Computed values

Within GGA-PBE, the (100) orthorhombic Al4MoRu surface (space group Cmmm) (9.1 Å slab) is found to have an E_surf of 1.55 J/m^2. Within PET-MAD-S 1.6 (machine-learned potential), the (010) orthorhombic copper germanium selenide surface (17.8 Å slab) is found to have an E_surf of 0.31 J/m^2. Sn3Ge3P5N3 (space group P-6) was studied in GGA-PBEsol, where its near-Fermi-level density of states (DOS, window half-width ≈ 0.4 eV) equals 0.245 states/eV per atom and its maximum zone-centre vibrational frequency of the computational cell equals 565.4 1/cm. Within GGA-PBE, a neutral Li interstitial in cubic PtSiTi (space group F-43m) (24-atom supercell, referenced to the pure elements) is found to have an E_f of 0.29 eV. A neutral Si-on-Sn antisite (site 2 of 2) in Sn2Ge5Si5 (space group P1) (36-atom cell) was studied in PBE0, where its calculated largest energy gap near the Fermi level equals 1.375 eV and its calculated energy gap between occupied and unoccupied states equals 1.375 eV. The (11-20) surface of ScAlCTe (space group R3m) (15.2 Å film) was studied in GGA-PBE (remark: doubtful: it includes the strain energy of another functional's geometry), where its E_surf equals 0.49 J/m^2. Within GGA-PBEsol, the (001) tetragonal lanthanum dicarbide surface (13.1 Å slab) is found to have a WF of 4.10 eV. Mg6AsP2Br3 (space group R32) was studied in TPSS, where its ΔEf equals -0.81 eV atom⁻¹. A neutral H interstitial in orthorhombic ordered Mg0.75Cd0.25F2 (space group Pmmm) (36-atom host supercell) was studied in GGA-PBEsol, where its maximum host-atom displacement Δr_max equals 0.680 Å. the (110) tetragonal CoFe2Mn surface (space group P4mm) (4.0 Å slab) was studied in GGA-PBE, where its E_surf equals 2.46 J/m^2. Within r²SCAN, a neutral W vacancy in WMoSi4 (space group Cmme) (36-atom cell, from the pure elements) (remark: doubtful: it includes the strain energy of another functional's geometry) is found to have an E_f of 3.56 eV. Within SevenNet-0+D3(BJ) (machine-learned potential), a sheet of LaBiO2I2 (space group P4mm) (1 layer) is found to have a cleavage energy of 0.32 J/m^2. Within r²SCAN+D4, a neutral Se-on-S antisite (site 1 of 3) in trigonal ordered GaSe0.625S0.375 (space group P3m1) (48-atom supercell, referenced to the pure elements) is found to have an E_f of 0.23 eV. Within PET-OMat-S (machine-learned potential), B substituting for Si (site 2 of 2) in 4H-SiC (space group P63mc) (1 in 16) is found to have a substitutional energy of 2.19 eV. the (001) monoclinic lithium niobate surface (space group C2/c) (19.6 Å slab) was studied in r²SCAN, where its calculated Eg^dir equals 3.197 eV. Measurements on bulk LiNbO3 (R3c) find a smallest direct gap of 4.12 eV (optical absorption). Within DFT-LDA, a neutral Te vacancy (site 2 of 4) in GeBi4Te7 (space group P-3m1) (36-atom cell, from the pure elements) (remark: doubtful: it includes the strain energy of another functional's geometry) is found to have an E_f of 2.51 eV. Within PET-OMAD-S (machine-learned potential), tetragonal AlInK2Te4 (space group I-42m) is found to have a G_VRH of 12.32 GPa, a Young's modulus E in the Hill approximation of 30.41 GPa, a maximum zone-centre vibrational frequency of the computational cell of 293.1 1/cm, a mixing energy relative to KInTe2 and KAlTe2 in the I4/mcm structure of 2.908 meV atom⁻¹, a polycrystalline Poisson's ratio ν (Hill average) of 0.235 and an isotropic aggregate VP of 2.747 km/s. Within PET-OMat-S (machine-learned potential), the (010) surface of SrCaSi (space group Pnma) (7.3 Å film) is found to have an E_surf of 0.68 J/m^2. The (111) surface of LuIn3 (space group Pm-3m) (7.8 Å film) was studied in GGA-PBEsol, where its E_surf equals 0.85 J/m^2. Within GGA-PBEsol, a neutral Si monovacancy (site 3 of 3) in rhombohedral C6Si5Zr (space group R3) (24-atom supercell, referenced to the pure elements) (remark: doubtful: it includes the strain energy of another functional's geometry) is found to have an E_f of 7.83 eV. An atomically thin sheet of Al3GaS2Se2 was studied in GGA-PBE (remark: doubtful), where its ionization potential equals 5.76 eV. orthorhombic CoFePt (space group Imm2) was studied in MACE-MPA-0 (machine-learned potential) (remark: without LO-TO splitting), where its highest-frequency Γ mode without LO–TO splitting equals 197 1/cm. the (001) monoclinic ordered RuGe0.5Si0.5 surface (space group P21) (4.8 Å slab) was studied in GGA-PBEsol, where its WF equals 4.77 eV. Within PBEsol+D3(BJ), monoclinic Br5IMg2Pb (space group Pm) is found to have a ΔEf of -1.72 eV atom⁻¹. Within DFT-LDA, a sheet of Bi2Te2S (space group R3m) (2 layers) (remark: doubtful) is found to have an E_vac − E_CBM of 4.34 eV. A neutral N-on-Al antisite (next to 1 C and 3 N) in rhombohedral Al6C3N2 (space group R-3m) (33-atom host supercell) was studied in GGA-PBE, where its mean outward NN displacement Δr around the defect equals 0.231 Å and its maximum host-atom displacement Δr_max equals 0.436 Å. Within HSE, orthorhombic ordered Si0.5Ge0.5O2 (space group C2221) is found to have a calculated Eg^dir of 6.111 eV. Within GGA-PBEsol, monoclinic GeO7Sc2Si (space group Cm) is found to have a G_VRH of 58.56 GPa, a Young's modulus E in the Hill approximation of 155.2 GPa, a polycrystalline Poisson's ratio ν (Hill average) of 0.325, an isotropic aggregate VP of 7.668 km/s, an isotropic aggregate VS of 3.906 km/s and a Debye temperature from elastic constants of 570.7 K. Within PET-MAD-S 1.6 (machine-learned potential), monoclinic ordered Ge0.375Sn0.25Si0.375 (space group Cm) is found to have an incompressibility of 60 GPa. Within Tersoff (force field), the (10-10) surface of wurtzite BeO (space group P63mc) (11.7 Å film) is found to have an E_surf of 0.75 J/m^2. A neutral Cu monovacancy in orthorhombic Al4Cu (space group Immm) (supercell size: 35 atoms, chemical potential limit: Al-rich) was studied in PET-OMAD-S (machine-learned potential), where its E_f equals 0.70 eV. the (10-10) trigonal Al2B3GaN3P3 surface (space group P31m) (9.6 Å slab) was studied in PBE0@PBE, where its E_vac − E_CBM equals 2.86 eV.